Calculated properties

Al3PAs2 [Imm2], +2% uniaxial strain along [010] by PBEsol → a-axis length 3.965 Å, unit cell dimension b 12.13 Å, lattice parameter c 5.543 Å, density 3.262 g/cm3, average nearest-neighbour interatomic distance 2.407 Å, shortest Al–neighbor distance in the first coordination shell 2.386 Å
MgAg₂Au [Fm-3m] by r²SCAN → cell volume per atom 17 Å^3/atom
LaYTaNbO₈ [P2] by MS2 → directional harmonic mean hole mass ⟨1/mh*⟩⁻¹ 1.893 m₀
Ba₂MgB₆O₁₂ [R-3], pressurized to 4.5 GPa by PBE → computed band gap 5.6 eV; vs experiment: Ba2MgB6O12 (R-3) at ambient pressure: optical gap = 6.97 eV (single crystal, UV transmission cut-off)
Pb₄S₃Se [Pmmm], (001) in-plane biaxial strain of -3.6% by r²SCAN → cell volume per atom 26 Å^3/atom
K3LaI6 [Fm-3m] by vdW-DF-cx → cell volume per atom 52 Å^3/atom
Ga3AlSb4 [P-4m2] by PBEsol → E_f -0.1 eV per atom
LuNbZr₂H₆ [Amm2], pressurized to 1.5 GPa by PBE → computed band gap 0.0 eV
wurtzite ZnO, uniaxial strain ε = -2% along [11-20] by WC → computed smallest direct gap 0.550 eV; vs experiment: unstrained ZnO (wurtzite, P63mc): band gap = 3.35 eV (300 K, direct)
In₂GaSb₃ [P-3m1] by MACE-MPA-0 (machine-learned potential) → E_f 0.0 eV per atom
LiSbBr₄ [R-3m] by PET-MAD-S 1.6+D3(BJ) (machine-learned potential) → E_f -0.9 eV per atom
Ta₃Al₅ [Pmmm], shear strain of +3% between the [010] and [001] directions by r²SCAN → average nearest-neighbour interatomic distance 2.754 Å, shortest Al–neighbor distance in the first coordination shell 2.720 Å, largest Al–ligand distance in the first coordination shell 3.039 Å
Nb₃InN₄ [Pm-3m] by MACE-MPA-0 (machine-learned potential) → Voigt–Reuss–Hill shear modulus 57.84 GPa, Young's modulus (Voigt–Reuss–Hill average) 162.7 GPa, elastic stiffness c11 470.5 GPa, elastic stiffness c12 202.0 GPa, elastic stiffness c44 30.24 GPa, Poisson's ratio νH in the Hill approximation 0.407
tetragonal perovskite PbTiO₃ by PBE → cell volume per atom 14 Å^3/atom; vs experiment: volume = 12.68 Å³/atom (298 K, diffraction)
Pb₃Ge₈C [Pm] by LDA → DOS near EF (about ±0.4 eV) 0.296 states/eV per atom
Mg₃Sn [Pm-3m] by PET-OMat-S (machine-learned potential) → vL (polycrystal) 4.366 km s⁻¹, transverse elastic wave velocity in the polycrystal 2.287 km s⁻¹, Debye temperature derived from elastic moduli 269.9 K
CdPbS₂ [P-4m2], same cell size and shape as CdHgS₂ by r²SCAN → lowest Γ-point phonon frequency excluding acoustic modes (imaginary reported as negative) -52.00 cm^-1
Pb₂NiWO₆ [Fm-3m], uniaxial strain ε = +2% along [001] by LAK → magnetization M 0.2 μ_B/atom
CaCuP [P6₃/mmc], uniaxial strain ε = +3% along [0001] by PBEsol → lowest Γ-point phonon frequency excluding acoustic modes (imaginary reported as negative) 95.11 cm^-1
CuNi3 [Pm-3m], at 8 GPa by LDA → mean Fermi velocity ⟨vF⟩ 2.586 10⁵ m/s, largest local magnetic moment (spin contribution) 0.433 μ_B
Cd₃HgS₃Se [Pm], uniaxial strain ε = +1.5% along [001] by B3PW91 → computed band gap 1.6 eV
TiTaSi₄ [C2/m], (001)-plane biaxial strain: +1%, cell clamped out of plane by PBE → computed band gap 0.0 eV
Mg₃Cd₃S₅Se [P3m1] by HSE06@PBE → computed band gap 2.5 eV
YPtBi [P42/mmc] by SevenNet-0 (machine-learned potential) → Voigt–Reuss–Hill shear modulus 21.37 GPa, Young's modulus (Voigt–Reuss–Hill average) 59.52 GPa, elastic stiffness c11 108.6 GPa, elastic stiffness c12 86.36 GPa, elastic stiffness c13 75.09 GPa, elastic stiffness c33 145.0 GPa